DFT results

Compound & Symmetry & Case & Theory & Result & measured \\
\hline
PtNi$_{4}$Fe & C2/m, monoclinic & - & r²SCAN & electrons per atom (filled shells, Fe 3d) 6.6; band centre from the Fermi level (filled shells, Fe 3d) -3.62 eV; electrons per atom (filled shells, Ni 3d) 8.8; band centre from the Fermi level (filled shells, Ni 3d) -2.20 eV; electrons per atom (filled shells, Pt 5d) 9.0; band centre from the Fermi level (filled shells, Pt 5d) -4.17 eV & - \\
β-OsP$_{4}$ & - & - & r²SCAN & bulk modulus 173 GPa & - \\
In$_{3}$PtY$_{2}$ & Pmm2, orthorhombic & - & r²SCAN & nearest neighbours (Pt–In) 2.70 Å; nearest neighbours (In–In) 2.80 Å; nearest neighbours (Y–Pt) 3.02 Å; nearest neighbours (Y–In) 3.11 Å & - \\
Ca2PbSnTe4 & P4/mmm & - & r2SCAN+rVV10 & electrons per atom (filled shells, Te 5s) 1.8; band centre from the valence band top (filled shells, Te 5s) -11.25 eV; electrons per atom (filled shells, Te 5p) 4.9; band centre from the valence band top (filled shells, Te 5p) -2.62 eV & - \\
Mn$_{4}$Ge$_{2}$CN & P-3m1, trigonal & - & r²SCAN & plasma frequency 2.82 eV; rms Fermi velocity 3.09 ×10⁵ m/s; resistivity times mean free path 21.3 ×10⁻¹⁶ Ω m²; lowest plasma frequency 2.40 eV; highest plasma frequency 3.00 eV; resistivity times mean free path along best axis 19.6 ×10⁻¹⁶ Ω m² & - \\
C$_{9}$H$_{11}$O$_{3}$N & P1, triclinic & - & HSE06 & calculated least direct gap 4.66 eV; calculated band gap with spin-orbit coupling 4.64 eV & - \\
Al$_{5}$Ru$_{6}$Zr & Immm, orthorhombic & Ru-99 Moessbauer spectrometry & r²SCAN & mean isomer shift against Ru metal -0.37 mm/s & - \\
GaNb$_{4}$C$_{2}$N & P-6m2, hexagonal & - & r²SCAN & colour CIELAB (L*) 76; colour CIELAB (a*) -2; colour CIELAB (b*) 2; colour CIELAB (C*) 2 & - \\
NaLi3BaB6O12 & R-3 & - & HSE06 & calculated band gap 7.16 eV & - \\
PtRbGe$_{2}$ & Cmcm, orthorhombic & - & r²SCAN & electrons per atom (filled shells, Rb 4p) 6.0; band centre from the Fermi level (filled shells, Rb 4p) -12.13 eV; electrons per atom (filled shells, Pt 5d) 9.0; band centre from the Fermi level (filled shells, Pt 5d) -3.68 eV; electrons per atom (filled shells, Ge 4s) 1.6; band centre from the Fermi level (filled shells, Ge 4s) -8.07 eV & - \\
GaAu$_{6}$Ag & Amm2, orthorhombic & - & r²SCAN & states at the Fermi level per eV per atom of its element (Ag 4d) 0.053; states at the Fermi level per eV per atom of its element (Au 5d) 0.084; states at the Fermi level per eV per atom of its element (Ga 4s) 0.15; states at the Fermi level per eV per atom of its element (Ga 4p) 0.40 & - \\
Y2Ni3Al & P63/mmc & - & r²SCAN & volume 16.2 Å³/atom & - \\
Cu$_{9}$PdNi$_{2}$ & P4/mmm, tetragonal & - & r²SCAN & reflectance (450 nm) 60 %; reflectance (550 nm) 62 %; reflectance (633 nm) 64 %; reflectance (650 nm) 64 % & - \\
Se & P3$_{2}$21, trigonal & - & r2SCAN+rVV10 & volume 28.2 Å³/atom & Se (P21/c): volume 29.25 Å³/atom (150 K, diffraction) \\
Ni$_{4}$SrSi$_{6}$ & I-42m, tetragonal & - & r²SCAN & plasma frequency 3.99 eV; rms Fermi velocity 5.21 ×10⁵ m/s; resistivity times mean free path 17.1 ×10⁻¹⁶ Ω m²; lowest plasma frequency 3.01 eV; highest plasma frequency 4.40 eV; resistivity times mean free path along best axis 14.6 ×10⁻¹⁶ Ω m² & - \\
Sc$_{2}$Cs$_{3}$Br$_{9}$ & P6$_{3}$/mmc, hexagonal & - & r2SCAN+rVV10 & formation energy -2.08 eV/atom & - \\
Lu$_{2}$Te$_{3}$ & Fddd, orthorhombic & - & r2SCAN+rVV10 & mean Bader basin volume (Lu) 15.6 Å³; mean Bader basin volume (Te) 43.7 Å³ & - \\
TaFe$_{2}$Te$_{3}$ & P2$_{1}$/m, monoclinic & - & r2SCAN+rVV10 & sizes of spin moments (with spin-orbit coupling, Ta) 0.39 μB; net spin moment (with spin-orbit coupling) 4.74 μB per formula unit & - \\
C$_{7}$H$_{4}$FeN$_{3}$O$_{2}$S$_{2}$ & P-1, triclinic & - & r2SCAN+rVV10 & bulk over shear modulus 2.59; longitudinal sound speed 3.10 km/s; transverse sound speed 1.56 km/s; mean sound speed 1.75 km/s; Debye temperature 226 K; minimum lattice thermal conductivity 0.65 W/(m K) & - \\
Cd$_{3}$Ir$_{2}$H$_{12}$ & P1, triclinic & - & r²SCAN & mean Bader charge (Ir) 0.06 e; mean Bader charge (Cd) 0.97 e; mean Bader charge (H) -0.25 e & - \\
Zn$_{2}$IrHf$_{3}$ & P-3m1, trigonal & - & r²SCAN & states at the Fermi level per eV per atom of its element (Hf 5d) 0.76; states at the Fermi level per eV per atom of its element (Ir 5d) 0.78; states at the Fermi level per eV per atom of its element (Zn 3d) 0.010 & - \\
KCs$_{2}$BP$_{2}$ & C2/m, monoclinic & - & r2SCAN+rVV10 & band centre from the valence band top (filled shells, P 3p) -1.45 eV & - \\
ZnCu$_{2}$SiSeS$_{3}$ & Cm, monoclinic & - & r2SCAN + SOC & valence spin splitting 0.00 meV; conduction spin splitting 1 meV; conduction spin splitting coefficient α 0.12 eV Å & - \\
AuPdO$_{2}$ & P6$_{3}$/mmc, hexagonal & - & r²SCAN & colour CIELAB (L*) 65; colour CIELAB (a*) -2; colour CIELAB (b*) -5; colour CIELAB (C*) 5 & - \\
Y$_{3}$As$_{2}$Se & P-3m1, trigonal & - & r²SCAN & formation energy -1.94 eV/atom & - \\
NiSr$_{2}$O$_{4}$ & Fd-3m, cubic & - & r2SCAN+U & calculated whole band gap of the insulating spin 3.01 eV & - \\
PuKCsBr$_{6}$ & P-31c, trigonal & - & r2SCAN+rVV10 shifted to the HSE06 gap & calculated onset above band gap 0.33 eV; onset of direct absorption at 10 per μm 3.07 eV; direct absorption at 589 nm 0.00 per μm; efficiency of an ideal solar cell 0.5 μm thick by direct absorption 10.5 % & - \\
CuLa$_{4}$O$_{7}$ & C2/m, monoclinic & - & r²SCAN & elastic constant (C44) 43.5 GPa; elastic constant (C55) 58.5 GPa; elastic constant (C66) 87.9 GPa; elastic constant (C15) -1.4 GPa; elastic constant (C25) -10.7 GPa; elastic constant (C35) 24.9 GPa & - \\
Ga$_{4}$Pt$_{3}$Pd & R3, rhombohedral & - & r²SCAN & mean interband ε2 from 800 to 2500 nm 28 & - \\
Au$_{3}$Pt$_{2}$Ca$_{8}$ & Cmmm, orthorhombic & - & r²SCAN & permittivity at 633 nm (ε1) -11; permittivity at 633 nm (ε2) 9.9 & - \\
Rb2MnFeBr6 & C2/m & - & r2SCAN+U+rVV10 shifted to the HSE06 gap & refractive index at long wavelengths 1.89; electronic permittivity 3.56; refractive index at 589 nm 1.94; birefringence at long wavelengths 0.021; birefringence at 589 nm 0.026; Abbe number 23 & - \\
Hf$_{3}$Si & Pm-3m, cubic & - & r²SCAN & field gradient Vzz (Hf) -20.5 ×10²¹ V/m²; field gradient's asymmetry (Hf) 0.00; quadrupole coupling size (Hf) 1670 MHz; highest NQR line (Hf) 358 MHz; field gradient Vzz (Si) 0.00 ×10²¹ V/m² & - \\